ScGaAl2N4 (P-42m) | PET-OMAD-S+D3(BJ) (machine-learned potential) | shear modulus (Hill average) 74.03 GPa | Young's modulus (Hill average) 195.7 GPa | elastic constant C11 244.8 GPa | elastic constant C12 148.2 GPa | elastic constant C13 152.8 GPa | elastic constant C33 249.7 GPa
LiSbS3 (R3c) | PET-OMAD-S+D3(BJ) (machine-learned potential) | shear modulus (Hill average) 29.00 GPa | Young's modulus (Hill average) 73.69 GPa | elastic constant C11 82.68 GPa | elastic constant C12 25.23 GPa | elastic constant C13 42.92 GPa | elastic constant C33 105.4 GPa
SnSi2 (Cm), at the lattice parameters of GeSi2 | PET-MAD-S 1.6 (machine-learned potential) | shear modulus (Hill average) 32.85 GPa | Young's modulus (Hill average) 90.98 GPa
VMn2Tl (Fm-3m) | MACE-MPA-0 (machine-learned potential) | shear modulus (Hill average) 50.70 GPa | Young's modulus (Hill average) 131.4 GPa | elastic constant C11 143.3 GPa | elastic constant C12 89.54 GPa | elastic constant C44 77.46 GPa | Poisson's ratio (Hill average) 0.296
Al3As2Sb (P3m1) | SevenNet-l3i5 (machine-learned potential) | shear modulus (Hill average) 26.66 GPa | Young's modulus (Hill average) 69.38 GPa | elastic constant C11 95.61 GPa | elastic constant C12 37.94 GPa | elastic constant C13 38.15 GPa | elastic constant C33 103.7 GPa
hexagonal diamond Si (P63/mmc) | LDA | shear modulus (Hill average) 62.05 GPa | Young's modulus (Hill average) 152.5 GPa | Poisson's ratio (Hill average) 0.229 | Vickers hardness (empirical estimate) 9.369 GPa | longitudinal speed of sound in a polycrystal 8.663 km/s; vs observed: Si (Fd-3m): Vickers hardness 12 GPa; Si (diamond cubic, Fd-3m): shear modulus 63.7 GPa (300 K, square root of c44(c11-c12)/2 from single-crystal constants); Si (diamond structure, Fd-3m): longitudinal speed of sound 8433 m/s; Si (phase not stated): Young's modulus 164 GPa (polycrystal, indentation modulus, as-grown fluidized-bed granules, nanoindentation), Poisson's ratio 0.22 (isotropic average)
AlIn3N4 (Pm-3m), at the lattice parameters of ScIn3N4 | PET-OMAD-S (machine-learned potential) | shear modulus (Hill average) 96.01 GPa | Young's modulus (Hill average) 238.8 GPa | elastic constant C11 231.8 GPa | elastic constant C12 116.7 GPa | elastic constant C44 135.3 GPa | Poisson's ratio (Hill average) 0.243
RuCo2Si6 (P-3m1) | MACE-MPA-0 (machine-learned potential) | shear modulus (Hill average) 34.55 GPa | Young's modulus (Hill average) 97.19 GPa | elastic constant C11 229.8 GPa | elastic constant C12 141.3 GPa | elastic constant C13 142.9 GPa | elastic constant C33 246.9 GPa
clausthalite (PbSe) | PBE | shear modulus (Hill average) 27.47 GPa | Young's modulus (Hill average) 68.98 GPa | elastic constant C11 116.6 GPa | elastic constant C12 12.26 GPa | elastic constant C44 17.34 GPa | Poisson's ratio (Hill average) 0.256; vs observed: shear modulus 25.4 GPa, Young's modulus 66.9 GPa (clausthalite), C11 117.8 GPa (cubic, single crystal, 298 K), C12 19.3 GPa (rock salt, 298 K), C44 15.9 GPa (300 K), Poisson's ratio 0.29 (rock salt, ultrasonic sound velocity)
In2ScGaO6 (P-6m2), at the lattice parameters of In2ScAlO6 | r²SCAN | shear modulus (Hill average) 73.28 GPa | Young's modulus (Hill average) 196.3 GPa | elastic constant C11 303.6 GPa | elastic constant C12 190.0 GPa | elastic constant C13 136.1 GPa
CrFeCo2N4 (Cm) | MACE-MPA-0 (machine-learned potential) | shear modulus (Hill average) 37.90 GPa | Young's modulus (Hill average) 98.92 GPa | Poisson's ratio (Hill average) 0.305 | longitudinal speed of sound in a polycrystal 4.693 km/s | transverse speed of sound in a polycrystal 2.486 km/s | elastic Debye temperature 390.1 K
Ti (Im-3m) | SevenNet-0 (machine-learned potential) (remark: doubtful: the cell is unstable against strain in DFT) | shear modulus (Hill average) 7.10 GPa | Young's modulus (Hill average) 20.77 GPa | elastic constant C11 96.99 GPa | elastic constant C12 91.70 GPa | elastic constant C44 13.40 GPa; vs observed: shear modulus 15.3 GPa (β (bcc), 1273 K, average computed from measured single-crystal constants); Ti (hcp): Young's modulus 116 GPa (average)